Simulation summary

compound & space group & experimental value & method & average volume per atom [Å³/atom] \\
\hline
orthorhombic NaPb2Se3 & Immm, No. 71 & - & r2SCAN+rVV10 & 27 \\
Nb4W5 & I4/mmm & - & r2SCAN & 17 \\
rhombohedral In6WO12 & R-3, No. 148 & volume = 12.19 Å³/atom (diffraction) & r2SCAN & 12 \\
monoclinic Sr16V7MoO32 & C2/m, No. 12 & - & HSEsol & 13 \\
rock-salt TmBi & - & - & r2SCAN & 30 \\
monoclinic SnGe2O6 & C2/c, No. 15 & - & r2SCAN & 13 \\
tetragonal Hf3Pb & I4/mmm, No. 139 & - & r2SCAN & 22 \\
Sr3Hf2O7 & Ccce & - & r2SCAN+rVV10 & 14 \\